Calculated properties

Crystal  Symmetry  System  Theory  Remark  Result  experiment
WVO4  I-4m2  -  PET-OMat-S (machine-learned potential)  without LO-TO splitting  highest zone-center phonon 630 cm-1  -
As$_{2}$Ga$_{5}$InN$_{4}$  Cm  +3% [010] uniaxial strain  DFT (PBEsol)  -  calculated band gap 0.00 eV  -
cubic potassium hexachlorostannate(IV)  Fm$\bar{3}$m  +2% [111] uniaxial strain  DFT (PBEsol)  -  volume 27.7 Å³/atom  unstrained K2SnCl6 (Fm-3m): volume = 27.64 Å³/atom (diffraction)
HfS$_{2}$Se$_{2}$Sn  P3m1  external pressure of 4 GPa  GW (G0W0 from PBE)  -  calculated smallest direct gap 1.870 eV  -
Ca$_{2}$O$_{6}$RuTi  P4/mmm  lattice fixed to that of Sr$_{2}$TiRuO$_{6}$  HSE06 hybrid DFT  -  calculated band gap 0.00 eV  -
HfO$_{8}$Ta$_{3}$  Cmmm  -  SevenNet-l3i5 (machine-learned potential)  -  shear modulus (Hill average) 31.93 GPa; Young's modulus (Hill average) 91.86 GPa  -
CdNa$_{2}$Sb$_{2}$Sr  Pmc2$_{1}$  -  DFT (PBEsol)  -  formation energy -0.62 eV/atom  -
O$_{6}$Si$_{2}$Sn  C2  -2.25% biaxial strain parallel to (001)  DFT (PBE)  -  calculated band gap 3.40 eV  -